DFT results

- Ni4GaAl3 [P4/mmm]: DFT (r2SCAN) volumetric mass density 6.793 g/cc, nearest-neighbor distance averaged over all atoms 2.481 angstrom, cell length a 2.873 angstrom, c 11.41 angstrom, average Ga-site bond length (8 nearest neighbors) 2.486 angstrom
- Hf3ZrO8 [P1]: DFT (PBEsol) atomic volume 11.1 Å3/atom
- Mn2GeS4 [I-42m], on the lattice of Mn2GeSe4: PBEsol+U calculated direct band gap 2.233 eV
- ordered SrMgSi₀.₅Ge₀.₅ [P4mm]: optPBE-vdW ΔE_f -0.52 eV per atom
- half-Heusler VFeSb, under biaxial strain of -1.6% in the (001) plane: DFT (PBEsol) E(ε) − E(0) 8.929 meV per atom, mean biaxial stress (tension positive) -5.782 GPa
- InAl4As3P2 [Imm2]: DFT (r2SCAN) ΔE_f -0.61 eV per atom
- Na₄AuI₂Cl [P2/m]: DFT (PBEsol) electron band mass 0.36 mₑ
- CaZn₂P [Cm]: HISS N(E) within ~0.2 eV of E_F 0.231 states/eV per atom, avg. Fermi velocity v_F 7.147 10⁵ m/s
- Hf2ZnCd [P4/mmm], on the lattice of Hf2ZnIn: DFT (LDA) N(E) within ~0.2 eV of E_F 0.943 states/eV per atom, avg. Fermi velocity v_F 3.763 10⁵ m/s
- CrPt₅ [P4/mmm]: MS-B86bl N(E) within ~0.2 eV of E_F 1.229 states/eV per atom, near-E_F spin polarization 16.30 %, largest local magnetic moment (spin contribution) 2.653 μ_B
- Si₅C₃Ge₂ [I-4m2], under biaxial strain of -1.6% in the (001) plane: DFT (PBEsol) min. optical phonon freq. at Γ (imag. as negative) 59.75 1/cm
- Pb₅ZnSe₂Te₄ [P3m1]: vdW-DF-C09 electron band mass 0.41 mₑ
- CaSnF6 [P312], at 8 GPa: DFT (r2SCAN) ε(0) 7.3
- Zr6WPt [I4/mmm]: GAM atomic volume 21.1 Å3/atom
- Y₂ZrScP₂ [Immm], under biaxial strain of +0.8% in the (001) plane: DFT (PBEsol) min. optical phonon freq. at Γ (imag. as negative) 120.6 1/cm
- NbTa₂Mo [F-43m]: DFT (PBEsol) electron-phonon mass enhancement parameter λ 0.640, electronic MFP λ_e (T = 300 K) 5.619 nm
- ordered PbSe₀.₇₅Te₀.₂₅ [Cmmm]: DFT (PBEsol) atomic volume 29.7 Å3/atom
- 3R-niobium diselenide: GFN1-xTB (tight binding) (remark: doubtful: it relaxed to a cell whose proportions differ from the given one's by over 8%; without LO-TO splitting) ω_max(Γ) 266 1/cm
- Sc₂ZrPdPt₂ [C2/c], +2% biaxial strain in (001), no Poisson relaxation: DFT (LDA) N(E) within ~0.4 eV of E_F 0.568 states/eV per atom
- Se (selenium) [I4/mmm]: r²SCAN+D3(BJ) atomic volume 27.0 Å3/atom [experimental value: Se (P21/c): volume 29.25 Å³/atom (150 K, diffraction)]
- Heusler TiCu2In [Fm-3m]: PBEsol+DMFT long-time d-shell moment in the paramagnet (maximum over sites) 0.206 μ_B, maximum instantaneous local moment of a d shell 1.690 μ_B, m*/m_band 1.208
- Zr₄Pt₃NiGe₄ [R3m]: DFT (r2SCAN) ΔE_f -1.04 eV per atom
- Cs₂ZnSn [Cmcm]: HISS electron band mass 0.63 mₑ
- BaLiN [I4mm]: SevenNet-l3i5 (machine-learned potential) atomic volume 20.3 Å3/atom